First-principles data

## Pb2ZrSnO6 [P4/mmm]
PW91 results
remark: doubtful
directionally averaged hole effective mass (harmonic mean): 1.647 m₀

## Ni2Si3 [P-3m1]
DFT (PBEsol) results
density of states within about 0.2 eV of the Fermi energy: 0.450 states/eV per atom

## Zn2SSe [R3m], uniaxial [1-100] strain of +1.5%
DFT (PBE) results
cell volume per atom: 21.9 Å³ per atom

## ScB2N3 [P3m1]
PET-MAD-S 1.6 (machine-learned potential) results
remark: doubtful: it includes the strain energy of another functional's geometry
ΔHf: -0.71 eV atom⁻¹

## PbMgFeH6 [F-43m]
DFT (r2SCAN) results
theoretical min. direct gap: 1.167 eV

## Pd3Ni5Si8 [Pm]
MACE-MPA-0 (machine-learned potential) results
ΔHf: -0.50 eV atom⁻¹

## WMo3S8 [P-6m2]
PBE+D3(BJ) results
theoretical min. direct gap: 1.575 eV

## tungsten trisulfide [Pm-3m], +3% biaxial strain parallel to (001)
optB88-vdW results
cell volume per atom: 27.0 Å³ per atom

## Ti2NF2Br [Pmmm]
DFT (PBEsol) results
cell volume per atom: 14.1 Å³ per atom

## BST50 [P4/mmm], uniaxial [100] strain of +2.4%, laterally clamped
hybrid DFT (HSE06) results
theoretical bandgap energy: 3.10 eV
measured: Ba0.5Sr0.5TiO3 (alloy, Pm-3m): optical gap = 3.96 eV (film)

## Pb2SnS2Se [Imm2], -1% uniaxial strain along [100]
DFT-LDA results
cell volume per atom: 24.8 Å³ per atom

## Sb2GaP3 [P-6m2]
DFT (PBE) results
density of states within about 0.2 eV of the Fermi energy: 0.371 states/eV per atom

## MgCd2ZnO4 [Pm], +1.6% biaxial strain parallel to (100)
MACE-MPA-0 (machine-learned potential) results
cell volume per atom: 14.5 Å³ per atom

## Y2GaInN4 [I-4m2]
AM05 results
remark: doubtful: it includes the strain energy of another functional's geometry
ΔHf: -0.75 eV atom⁻¹

## Rb2TeCl3I3 [R3m]
DFT (PBEsol) results
theoretical bandgap energy: 1.82 eV

## GeSi2O6 [C222], -0.5% biaxial strain parallel to (001)
DFT (PBE) results
theoretical bandgap energy: 4.48 eV

## Cd7HgS8 [Cm], +1% biaxial strain parallel to (010)
CHGNet 0.3.0+D3(BJ) (machine-learned potential) results
E_strain: 0.681 meV/atom
average in-plane normal stress (+ tensile, − compressive): 0.400 GPa

## TaAlF5 [Immm]
DFT-LDA results
cell volume per atom: 12.5 Å³ per atom

## AuHgPbAs2 [Cm], same cell size and shape as AuHgPbP2
PBEsol+D3 results
density of states within about 0.2 eV of the Fermi energy: 0.339 states/eV per atom

## CsMnTlF6 [Imma]
PBE+U results
cell volume per atom: 20.0 Å³ per atom

## In2SeS [P-6m2], +3% biaxial strain in the (0001) plane, other dimensions held
PBE+D3(BJ) results
mean nearest-neighbour distance: 2.624 Å
shortest In–neighbor distance in the first coordination shell: 2.581 Å
largest In–ligand distance in the first coordination shell: 2.811 Å

## SiGe [P2/c], +1.5% biaxial strain parallel to (001)
DFT (PBE) results
density of states within about 0.2 eV of the Fermi energy: 0.398 states/eV per atom
E_strain: 4.009 meV/atom
average in-plane normal stress (+ tensile, − compressive): 2.460 GPa

## PbSnSTe [Pmm2]
DFT-LDA results
cell length a: 4.261 Å
b lattice parameter: 6.069 Å
c-axis length: 4.509 Å
ρ: 6.916 g/cm³
mean nearest-neighbour distance: 2.886 Å
shortest S–neighbor distance in the first coordination shell: 2.720 Å

## Mo2SeS3, two-dimensional crystal, -1.2% uniaxial strain along the shortest lattice vector
PET-MAD-S 1.6 (machine-learned potential) results
E_strain: 1.619 meV/atom
uniaxial stress (tension positive): -1.456 N/m

## Mg2Mn2Nb2O9 [P-3c1]
DFT (r2SCAN) results
magnetic moment: 0.00 Bohr magnetons per atom

## GeSc2Te4 [Cmme]
DFT (r2SCAN) results
remark: doubtful: the gap is so narrow that the bands may be inverted
electron effective mass: 0.44 m₀

## InAl2 [I4/mmm]
PET-OMAD-S (machine-learned potential) results
remark: without LO-TO splitting
highest Γ-point phonon frequency: 256 cm-1

## Sn2PbSi5 [Cmm2], on the lattice of Sn2GeSi5
DFT (PBEsol) results
mean nearest-neighbour distance: 2.420 Å
average of the 4 shortest interatomic distances from the Pb site: 2.632 Å

## LaIr3 [R-3m], 16 GPa
DFT (r2SCAN) results
cell volume per atom: 17.4 Å³ per atom

## LaCu [Pm-3m]
DFT (PBEsol) results
elastic tensor component C44: 22.61 GPa
Poisson's ratio (Hill): 0.359
longitudinal wave velocity of the polycrystalline aggregate: 3.393 km/s
polycrystalline transverse sound velocity: 1.590 km/s
θD from elastic constants: 187.1 K

## Hf2WMo3N6 [P3m1], 2 GPa
DFT (r2SCAN) results
relative volume change: -0.608 %

## L10 NiFe [P4/mmm], -0.75% uniaxial strain along [001]
EAM (force field) results
cell volume per atom: 10.3 Å³ per atom
measured: unstrained NiFe (P4/mmm): volume = 11.49 Å³/atom (diffraction)